With r2SCAN meta-GGA, we obtain for Ac$_{2}$BiI (R$\bar{3}$m) a density ρ of 8.27 g/cm³, an E$_{compound}$ − E$_{competing}$ phases of 96 meV atom⁻¹, an E$_{coh}$ per atom of 3.83 eV/atom and a Fermi-level density of states of 0.69 per eV per atom.
With DFT (PBEsol), we obtain for GePbS$_{4}$Sr (Ama2) a magnetization M of 0.0 μB/atom.
Calculations on Na2Sr2Ti4VSi2O16(PO4) (C2) with r2SCAN meta-GGA yield a shear modulus of 49.5 GPa and a Young's modulus of 128 GPa.
Calculations on RuTeTi (F$\bar{4}$3m) with r2SCAN meta-GGA (remark: without LO-TO splitting) yield a highest phonon wavenumber at q = 0 (without LO–TO splitting) of 232 cm⁻¹.
Calculations on NaNbTe₂ (R3m, #160) with r2SCAN+rVV10 yield a magnetization M of 0.0 μB/atom.
With DFT (PBEsol), we obtain for Al$_{5}$Ca$_{2}$Si (P4/mmm) a mean atomic volume of 19 A^3/atom.
With DFT (PBE), we obtain for NiIrZn2 (Fm-3m) (compare: structure) a V$_{atom}$ (PBE) of 13.13 A^3/atom and a PBE formation energy of -0.203 eV/atom.
Calculations on B$_{2}$Co$_{3}$Gd (P6/mmm) with r2SCAN meta-GGA yield a mean atomic volume of 11 A^3/atom. In experiments on it, the volume is 11.15 Å³/atom (diffraction).